Simulation summary

crystal	symmetry	system	functional	remark	result	expt.
ScAlN2	Pmmn	-	PBE	-	calculated Eg (direct) 0.954 eV	-
TlGaSeTe	Fmmm	+0.8% uniaxial strain along [100]	PBEsol	-	V/N 27.6 Å³/atom	-
Pt	Fm-3m	-	GFN1-xTB (tight binding)	-	V/N 17.3 Å³/atom	volume = 15.08 Å³/atom (diffraction)
Na2SO	P31m	+2% biaxial strain in the (0001) plane, other dimensions held	PBE	-	ΔE vs. the undeformed cell 2.813 meV atom⁻¹; mean in-plane stress σ∥ (positive = tensile) 1.329 GPa	-
MnNiSe2	R-3m	-	MACE-MPA-0 (machine-learned potential)	without LO-TO splitting	highest optical phonon frequency at Γ 173 cm-1	-
SiGe	P2_1/m	(001) biaxial strain, ε = +1%	r2SCAN	-	V/N 21.7 Å³/atom	-
Sr2HfSnO6	P4/mmm	-	vdW-DF-C09	-	E_form -3.15 eV atom⁻¹	-
W2Mo2SeTe7	P3m1	-	optB88-vdW	-	E_form -0.13 eV atom⁻¹	-